Calculated properties

r2SCAN gives MoGe (Pm-3m) (remark: without LO-TO splitting) a highest Γ-point phonon frequency of 196 1/cm.
GFN1-xTB (tight binding) gives ordered Ge0.25Si0.75 (P-3m1) (remark: without LO-TO splitting) a highest Γ-point phonon frequency of 449 1/cm. In the lab, Ge0.25Si0.75 (diamond-type random alloy, Fd-3m) shows a highest zone-centre phonon of 502 cm⁻¹ (film, 300 K, Raman scattering).
rVV10 gives ordered BeBr1.5I0.5 (Cm) a softest optical mode frequency at q = 0 (negative if unstable) of 49.58 1/cm.
DD-PBE0 gives ordered Mg0.8Zn0.2O (R-3m) a computed minimum direct band gap of 6.439 eV.
r2SCAN gives α-quartz SiO2 (P3221) (+2% equibiaxial strain in (0001)) (remark: without LO-TO splitting) a highest Γ-point phonon frequency of 1167 1/cm. In the lab, unstrained SiO2 (P3221) shows a highest zone-centre phonon of 1157 cm⁻¹ (1.5 K, infrared reflectivity fit).
TM predicts that BaCu2O2 (I41/amd) (at 9 GPa) has a mean atomic volume of 15 Å³/atom. Measurements on BaCu2O2 (I41/amd) at ambient pressure find a volume of 16.48 Å³/atom (diffraction).
MS1 gives Hf3ZrCN3 (I4mm) a DOS within ~0.2 eV of E_F of 0.253 states/eV per atom.
rVV10 gives HP1-SiS2 (uniaxially strained by +2.4% along [010], zero transverse strain) (remark: without LO-TO splitting) a highest Γ-point phonon frequency of 567 1/cm. As measured, unstrained SiS2 (bulk chain structure of edge-sharing tetrahedra, Ibam) has a highest zone-centre phonon of 630 cm⁻¹ (Raman).
r2SCAN predicts that ordered TiPtSi0.75Ge0.25 (P-43m) has a v_L (polycrystal) of 5.493 km s⁻¹, an aggregate shear-wave velocity V_S of 2.856 km s⁻¹ and an elastic Debye temperature θ_D of 369.9 K.
r²SCAN+rVV10 gives Sn3ZnSeTe3 (Amm2) (remark: doubtful: the gap is so narrow that the bands may be crossed or inverted) a computed band gap of 0.0 eV.
LDA gives PdNiAgIn2 (P3m1) (at 12 GPa) a mean atomic volume of 16 Å³/atom.
HSE06 gives YMnAl2 (Cmcm) an enthalpy of formation of -0.4 eV per atom.
r2SCAN predicts that cubic double perovskite Ba2ZnWO6 has a mean atomic volume of 13 Å³/atom. In the lab, it shows a volume of 13.37 Å³/atom (diffraction).
HSE12 gives zinc-blende MgSe (F-43m) a computed minimum direct band gap of 3.954 eV. In experiments on MgSe (F-43m), the band gap is 4.05 eV (zinc blende, 300 K).
r²SCAN+rVV10 gives AsAt3 (R-3) a mean atomic volume of 40 Å³/atom.
PET-OMat-S (machine-learned potential) predicts that TiCrRu5Ir (Amm2) (remark: without LO-TO splitting) has a highest Γ-point phonon frequency of 226 1/cm.
HSE06 gives Rh2CuIn3 (Cmmm) an enthalpy of formation of -0.4 eV per atom.
PBEsol+D3(BJ) predicts that Rb2SeBr4 (I4/mmm) (+2% equibiaxial strain in (110)) has a computed band gap of 1.7 eV.
rMS-RPBEl gives AuPt3 (Pmmm) a DOS within ~0.2 eV of E_F of 1.370 states/eV per atom and an average electron speed at the Fermi level of 3.243 10⁵ m/s.
LDA predicts that Y2AsN (P4/mmm) (at 2.5 GPa) has a softest optical mode frequency at q = 0 (negative if unstable) of -157.1 1/cm.
SCAN+rVV10 predicts that Cr2FeAl (Pmmm) (-1.2% equibiaxial strain in (001)) (remark: doubtful) has a DOS within ~0.2 eV of E_F of 0.386 states/eV per atom, an average electron speed at the Fermi level of 3.212 10⁵ m/s, a near-E_F spin polarization of -33.61 %, a largest on-site spin moment of 2.696 μ_B, a ΔE vs. the undeformed cell of 3.891 meV/atom and an avg. in-plane stress (+ = tension) of -4.547 GPa.
SevenNet-0 (machine-learned potential) predicts that ZnNi2In (P4/mmm) (remark: without LO-TO splitting) has a highest Γ-point phonon frequency of 224 1/cm.
AM05 predicts that Mg3Sc2Fe (P4/mmm) has a softest optical mode frequency at q = 0 (negative if unstable) of 101.1 1/cm.
TPSS gives TaTiN (P4/nmm) an enthalpy of formation of -0.8 eV per atom.
PBEsol gives CaSeO4 (I-4) a softest optical mode frequency at q = 0 (negative if unstable) of 50.47 1/cm, a mean clamped-ion dielectric constant of 2.031, a directionally averaged long-wavelength refractive index of 1.425 and a double refraction (n_e − n_o) of -0.001.
HSE06 gives Ba2NbO4 (I4/mmm) an enthalpy of formation of -2.8 eV per atom.
r2SCAN predicts that LaAgO3 (Ama2) has a mean atomic volume of 15 Å³/atom.
SG4 predicts that CaZnSe2 (R-3m) has an orientationally averaged effective hole mass (harmonic average) of 0.314 m₀, a shear modulus (VRH average) of 25.89 GPa, a Young's modulus (Voigt–Reuss–Hill average) of 68.60 GPa, an elastic constant C11 of 99.79 GPa and an elastic constant C12 of 52.51 GPa.
Stillinger-Weber (force field) predicts that HgZnCdSe3 (Cc) (+1% uniaxial strain along [010]) has a mean atomic volume of 26 Å³/atom.
r2SCAN predicts that ordered In0.5Al0.5P0.75Sb0.25 (Amm2) has a mean atomic volume of 25 Å³/atom.
PBEsol predicts that Na8SeO3 (Pm-3m) has a K_0 of 38 GPa.
r2SCAN gives In2Ga2Al3As7 (R3m) a computed minimum direct band gap of 0.742 eV.